DFT results

BZO in R-3m, no. 166, Bi_Zr center, 14.3% Bi doping, -2% biaxial strain in the (111) plane | r2SCAN | calculated largest energy gap near the Fermi level: 1.765 eV | calculated gap between the highest occupied and lowest unoccupied levels: 0.522 eV; vs lab value: undoped BaZrO3 (cubic perovskite, Pm-3m): band gap = 4.76 eV (UV-visible transmittance)
fluorite-type Al2Cu(110), slab thickness = 8.2 Å | PBE+D3 (remark: doubtful) | mean density of states in a window of roughly ±0.2 eV centred on EF: 0.532 states/eV per atom
H2NiO2 in P-3m1, sheet, 4 layers | LDA | conduction band minimum below the vacuum level: 1.38 eV
Si2GeO6 in C2, no. 5, Ga_Si center, 1 out of 8 | PBE | lattice parameter along the a axis: 8.865 Å | unit cell dimension b: 5.051 Å | cell length c: 5.592 Å | mean dopant–neighbour distance over the 4 closest atoms: 1.836 Å | ΔV_atom/V_atom: 2.060 %